Simulation summary

crystal  space group  theory  average volume per atom [Å3/atom]  lab value
tetragonal Al2GaPAs2  I-4m2  PBE  22.7  -
Pd6SiGe2  P-6  PBEsol  14.5  -
tetragonal CoFe4  I4/m  PET-OMat-S (machine-learned potential)  11.5  -
monoclinic ordered CoGe0.5Si0.5  P21  PBEsol  11.3  -
SnSi11  Pmm2  GFN1-xTB (tight binding)  22.6  -
SrPbPI  R3m  rev-vdW-DF2  33.1  -
monoclinic ordered BiBr1.5I1.5  Cm  MACE-MPA-0+D3(BJ) (machine-learned potential)  40.0  -
rhombohedral AlGaNAs  R3m  PET-OMAD-S (machine-learned potential)  16.0  -
YAlN2  P4/mmm  PBEsol  11.9  -
cubic S  Pm-3m  AM05  16.4  S (Fddd): volume = 25.52 Å³/atom (diffraction)
hexagonal YH2F  P6/mmm  PBEsol  13.6  -
CuIr  P4/mmm  r²SCAN  13.1  -
L12 Cu3Ag  Pm-3m  EAM (force field)  13.3  -
monoclinic GaAlIn4PAs5  Cm  PBE  27.2  -
monoclinic AuPd  P2/m  SevenNet-0 (machine-learned potential)  16.8  -
cubic AlMg  Fd-3m  AM05  19.1  -
orthorhombic ordered CsYHgSe2.5S0.5  Amm2  MACE-MPA-0 (machine-learned potential)  32.3  -
NaBi  P4/mmm  PBE  29.1  -
orthorhombic CuSeO4  Cmcm  SevenNet-0 (machine-learned potential)  12.7  -
zinc blende AlSb  -  MACE-MPA-0 (machine-learned potential)  29.9  volume = 28.86 Å³/atom (diffraction)
orthorhombic ordered Hf0.5Ti0.5GeO4  Immm  PBE  10.8  -
Sn3GeSi8  P1  PBEsol  23.4  -
CaFCl  P63/mmc  SevenNet-0 (machine-learned potential)  18.4  CaFCl (P4/nmm): volume = 17.23 Å³/atom (diffraction)
tetragonal ZrO2  P42/nmc  PBE  11.5  volume = 11.13 Å³/atom (diffraction)